Crystal  Symmetry  System  Theory  Remark  Result  expt.
YAlO3  R-3c  at 2 GPa  WC  -  computed E_g^dir 5.114 eV  -
hcp cobalt  P6_3/mmc, no. 194  -3% (0001) biaxial strain  DFT-r2SCAN  -  density of states within about 0.2 eV of the Fermi energy 0.789 states/eV per atom; Fermi-surface average of v_F 3.727 10⁵ m/s; spin polarisation of the electronic states near the Fermi level -71.68 %; largest atomic spin magnetic moment 1.929 μ_B  unstrained Co (P63/mmc): ordered moment = 1.71 μB (powder, for Co)
Zr2PbBaO6  Pmm2, no. 25  -3% (001) biaxial strain  DFT-PBEsol  -  strain-induced change in total energy 21.67 meV atom⁻¹; average in-plane stress (tensile positive) -7.286 GPa  -
Ni2PtFe  P-6m2, no. 187  +2.4% uniaxial strain parallel to [1-100]  AM05  -  density of states within about 0.2 eV of the Fermi energy 1.130 states/eV per atom; Fermi-surface average of v_F 2.788 10⁵ m/s; spin polarisation of the electronic states near the Fermi level -65.43 %; largest atomic spin magnetic moment 2.676 μ_B  -
monteponite (cadmium oxide)  -  -0.8% uniaxial strain parallel to [110]  DFT-PBEsol  -  mean atomic volume 13 Å^3/atom  unstrained CdO (Fm-3m): volume = 12.94 Å³/atom (diffraction)
delafossite CuInO2  R-3m  -1% biaxial strain in the (0001) plane  PET-OMat-S+D3(BJ) (machine-learned potential)  -  strain-induced change in total energy 1.581 meV atom⁻¹; average in-plane stress (tensile positive) -1.854 GPa  -
Zn3Mg2O5  R3m, no. 160  -  PBEsol+D3  -  effective mass of electrons 0.23 m_e  -
Ru2Si  P6_3/mmc, no. 194  -  DFT (LDA)  -  formation energy per atom -0.2 eV atom⁻¹  -
AlTa3C2  P6_3/mmc, no. 194  -1% (0001) biaxial strain  PET-OMAD-S (machine-learned potential)  -  mean atomic volume 13 Å^3/atom  unstrained AlTa3C2 (P63/mmc): volume = 13.18 Å³/atom (293 K, diffraction)
ZrGe2SiO8  P3m1, no. 156  -  DFT-PBEsol  -  effective mass of electrons 0.52 m_e  -
MoW3Se8  Pmm2, no. 25  -1.6% uniaxial strain parallel to [100]  rev-vdW-DF2  doubtful  effective mass of electrons 0.66 m_e  -
VZr2Se3Te3  P3m1, no. 156  -  DFT-PBE  doubtful: it includes the strain energy of another functional's geometry  formation energy per atom -0.9 eV atom⁻¹  -
Sn2Ni3Sb2  Cm, no. 8  +3% (001) biaxial strain  DFT-PBEsol  -  longest Ni bond length in the first coordination shell 2.878 Å; ε_⊥ (normal to the (001) plane) -2.559 %  -
Hf3Si3N8  R3  -  MACE-MPA-0+D3(BJ) (machine-learned potential)  without LO-TO splitting  top zone-centre optical mode 805 cm⁻¹  -
tin dioxide (SnO2)  P6_222, no. 180  -  mBJ  -  effective mass of electrons 0.45 m_e  SnO2 (P42/mnm): electron mass = 0.3 m_e (density-of-states)
AgCrS2  P-3m1  -  CHGNet 0.3.0 (machine-learned potential)  -  elastic stiffness c11 105.4 GPa; elastic stiffness c12 67.11 GPa; elastic stiffness c13 62.07 GPa; elastic stiffness c33 81.54 GPa; elastic stiffness c44 -15.92 GPa  -
ZnCoFeSi  F-43m, no. 216  -  SCAN  -  mean atomic volume 12 Å^3/atom  -
AlAuI4  R-3m, no. 166  -  DFT (LDA)  -  mean atomic volume 30 Å^3/atom  -
rutile iron(II) fluoride  P4_2/mnm, no. 136  -  DFT-PBE  -  largest atomic spin magnetic moment 3.603 μ_B  ordered moment = 4.05 μB (rutile, powder, for Fe, neutron diffraction)
Sn3GeSi2N8  Pm  -  PET-OMAD-S+D3(BJ) (machine-learned potential)  without LO-TO splitting  top zone-centre optical mode 982 cm⁻¹  -
Al3P2As  P3m1, no. 156  +1% uniaxial strain parallel to [0001]  DFT-PBEsol  -  strain-induced change in total energy 0.886 meV atom⁻¹; uniaxial stress σ (positive in tension) 1.383 GPa  -
Al4NbTi  Amm2, no. 38  -  PET-MAD-S 1.6 (machine-learned potential)  -  lowest zone-center optical phonon frequency (negative if imaginary) 186.7 cm⁻¹  -
W4SeTe7  P3m1, no. 156  -  PBE0@PBE  -  computed E_g^dir 1.831 eV  -
hafnium titanate (HfTiO4)  I-4m2, no. 119  -  HSEsol  -  computed electronic band gap 3.8 eV  HfTiO4 (orthorhombic, Pbcn): optical gap = 3.42 eV (film, annealed, indirect allowed transition, XPS Hf:Ti 0.38:0.62, optical absorption)